Formula	Space group	System	Functional	Remark	Result	experimental value
SnZrPb$_2$O$_6$	P4/mmm	-	GGA-PBE	-	electron band mass 0.30 m_e	-
wurtzite InAs	P63mc	-0.5% biaxial strain in the (11-20) plane	PET-OMat-S (machine-learned potential)	without LO-TO splitting	highest-frequency Γ mode without LO–TO splitting 201 1/cm	InAs (P63mc): highest zone-centre phonon 217.2 cm⁻¹ (nanostructure, 78 K, Raman scattering)
CuMnP	P-62m	-	GGA-PBE	-	ρ$_{calc}$ 6.674 g/cm^3; mean nearest-neighbour distance 2.332 angstrom; unit-cell edge length a 6.082 angstrom; c 3.483 angstrom; mean Cu-site bond distance (CN = 4) 2.318 angstrom	-
Bi$_2$SnSe$_2$S	Imm2	uniaxial ε_[010] = +1%, ε$_⊥$ = 0	GGA-PBE	-	mean nearest-neighbour distance 2.985 angstrom; shortest Sn–neighbor distance in the first coordination shell 2.974 angstrom; maximum distance from Sn to its first-shell neighbors 3.117 angstrom	-
chromium vanadate-III	-	-	GGA-PBE	-	unit-cell edge length a 5.589 angstrom; b-axis lattice constant 8.359 angstrom; c 6.101 angstrom; ρ$_{calc}$ 3.891 g/cm^3; mean nearest-neighbour distance 1.765 angstrom	a = 5.589, b = 8.252, c = 5.993 Å (on the paper's own axes)
Hf3Zr3N4	Cm	-1% uniaxial strain along [001]	GGA-PBEsol	-	maximum distance from Zr to its first-shell neighbors 2.300 angstrom; mean strain normal to the load axis 0.272 %	-
SnZnCdO$_4$	Imma	-	SevenNet-0 (machine-learned potential)	-	E$_f$ -1.41 eV atom⁻¹	-
Ni$_7$Pt	C2/m	-	GGA-PBEsol	-	magnetic moment 0.60 μB/atom	-
Mo$_3$B	Cmcm	-	LDA (VWN)	-	density of states within about 0.2 eV of the Fermi energy 0.677 states/eV per atom	-
Cs2Ca2Cl5Br	Cmmm	-	DFT-LDA	doubtful: it includes the strain energy of another functional's geometry	E$_f$ -2.62 eV atom⁻¹	-
AgCuN$_2$O$_4$	Cm	-	GGA-PBE	doubtful	electron band mass 2.76 m_e	-
GeCrTe$_3$	-	2D sheet, in-plane strain: +4%, biaxial	revPBE	-	magnetic moment 0.60 μB/atom	-
MnCdLi$_2$F$_7$	Imma	-	PBE+U	-	unit-cell edge length a 7.729 angstrom; b-axis lattice constant 10.52 angstrom; c 7.384 angstrom	-
nickel monophosphide (NiP)	P6$_3$/mmc	constrained to the NiAs lattice	MACE-MPA-0 (machine-learned potential)	without LO-TO splitting	highest-frequency Γ mode without LO–TO splitting 247 1/cm	-
ZnHgSSe	R3m	uniaxial strain ε = -1.2% along [0001]	DFT-LDA	-	cell volume per atom 22.4 Å³ per atom	-
GaSc$_4$N$_5$	R-3m	-	GGA-PBE	doubtful: it includes the strain energy of another functional's geometry	E$_f$ -1.56 eV atom⁻¹	-